1. trigonal BaSr2Hf3O9 [No. 164]: DFT-PBEsol (remark: doubtful) hole eff. mass (directional harmonic avg.) 1.245 m0
2. zinc blende GaN [No. 216]: PBE+D3(BJ) calculated bandgap energy 1.6 eV; vs lab value: band gap = 3.3 eV (zincblende, 0 K)
3. cubic ZrNbF6 [No. 225], +1% biaxial strain in the (111) plane, other dimensions held: DFT-PBE average nearest-neighbor distance 2.097 Å, shortest center-to-vertex distance in the Zr coordination polyhedron 2.094 Å, longest Zr bond length in the first coordination shell 2.094 Å
4. MnP-type CrP: rSCAN calculated bandgap energy 0.0 eV
5. rhombohedral Ta2Mo2O11 [No. 166], +0.75% uniaxial strain along [11-20]: PBE+D3(BJ) electron effective mass 0.71 m0
6. monoclinic Y2TaPO8 [No. 8]: DFT-PBE volume per atom 12 A^3/atom
7. orthorhombic Bi2Al4O9 [No. 55], +2% biaxial strain in the (001) plane, other dimensions held: DFT (r2SCAN) calculated direct band gap 3.335 eV
8. trigonal Pt2HgTe3 [No. 164], -3% biaxial strain in the (0001) plane, other dimensions held: DFT (r2SCAN) calculated bandgap energy 0.0 eV
9. cubic NiV2 [No. 225]: DFT-PBEsol volume per atom 14 A^3/atom
10. hexagonal ordered Si0.5Ge0.5 [No. 194]: DFT (r2SCAN) (remark: doubtful: it includes the strain energy of another functional's geometry) E_f 0.5 eV per atom
11. orthorhombic WPO5 [No. 62]: SevenNet-l3i5 (machine-learned potential) volume per atom 15 A^3/atom; vs lab value: WPO5 (Pna21): volume = 13.67 Å³/atom (diffraction)
12. rhombohedral ScAl3O6 [No. 146]: BLYP (remark: doubtful) hole eff. mass (directional harmonic avg.) 1.091 m0
13. Sn2SeS3, sheet, +0.75% biaxial strain in its plane: HSE06@PBE calculated direct band gap 1.988 eV
14. La2Sn2O7 pyrochlore, on the lattice of La2Pt2O7: DFT-PBEsol hole eff. mass (directional harmonic avg.) 1.039 m0
15. orthorhombic Ta3S2 [No. 39], +3% biaxial strain in the (100) plane: DFT-PBE total energy per atom referenced to zero strain 21.22 meV per atom, average in-plane normal stress (+ tensile, − compressive) 5.452 GPa
16. tetragonal CeCu2SiGe [No. 107], +0.8% biaxial strain in the (100) plane: DFT-PBEsol volume per atom 16 A^3/atom
17. zinc blende FeN, +0.5% biaxial strain in the (001) plane: PET-OMat-S (machine-learned potential) min. optical phonon freq. at Γ (imag. as negative) 607.2 1/cm
18. monoclinic AgSbSSe [No. 11]: DFT-PBEsol density 6.582 g/cm³, average nearest-neighbor distance 2.728 Å, lattice constant a 6.643 Å, b-axis lattice constant 4.004 Å, lattice parameter c 6.884 Å, conventional unit cell angle β 110.1 degrees
19. tetragonal ordered KTa0.5Nb0.5O3 [No. 99]: GW (G0W0@PBE) calculated bandgap energy 2.7 eV; vs lab value: KTa0.5Nb0.5O3 (alloy): band gap = 3.6 eV
20. Cu3HgC [Pm-3m], +2.4% biaxial strain in the (001) plane, other dimensions held: DFT-PBE (remark: without LO-TO splitting) highest Γ-point phonon frequency 547 1/cm
21. monoclinic Sc2TiSiO7 [No. 8], -0.5% uniaxial strain along [100]: DFT-PBEsol (remark: doubtful) hole eff. mass (directional harmonic avg.) 4.535 m0
22. GeSiO4 [C2], +0.8% biaxial strain in the (001) plane: DFT-PBEsol longest Ge bond length in the first coordination shell 1.744 Å, ε⊥ (normal to the (001) plane) -0.099 %
23. PbSrTi2O6 [Fm-3m]: DFT-PBEsol (remark: doubtful: it includes the strain energy of another functional's geometry) E_f -2.8 eV per atom
24. TaTe2, 2D sheet, +3% biaxial strain in its plane: DFT-PBE min. optical phonon freq. at Γ (imag. as negative) 89.40 1/cm
25. monoclinic Fe6ZnSn [No. 10]: DFT (LDA) volume per atom 12 A^3/atom
26. tetragonal TiMoRu3Co3 [No. 99]: WC density of states within about 0.2 eV of the Fermi energy 1.165 states/eV per atom
27. rhombohedral ordered Mg0.5Zn0.5O [No. 166], -3% uniaxial strain along [0001]: rigid-ion Morse (force field) volume per atom 9 A^3/atom
28. monoclinic Mg5Zn2O7 [No. 12]: DFT-PBEsol E_f -2.4 eV per atom
29. hexagonal MoReS4 [No. 187], on the lattice of MoReSe4: rev-vdW-DF2 average nearest-neighbor distance 2.421 Å, mean distance between the sulfur site and the 3 closest atoms 2.421 Å
30. rhombohedral MgCu4S4Se [No. 160]: DFT-PBEsol volume per atom 18 A^3/atom
31. hexagonal WPI [No. 187], on the lattice of WAsI: rev-vdW-DF2 average nearest-neighbor distance 2.647 Å, mean distance between the phosphorus site and the 3 closest atoms 2.455 Å
32. rhombohedral Ge2Si3C3Sn2 [No. 160], -2% biaxial strain in the (0001) plane: DFT-PBEsol total energy per atom referenced to zero strain 9.752 meV per atom, average in-plane normal stress (+ tensile, − compressive) -4.730 GPa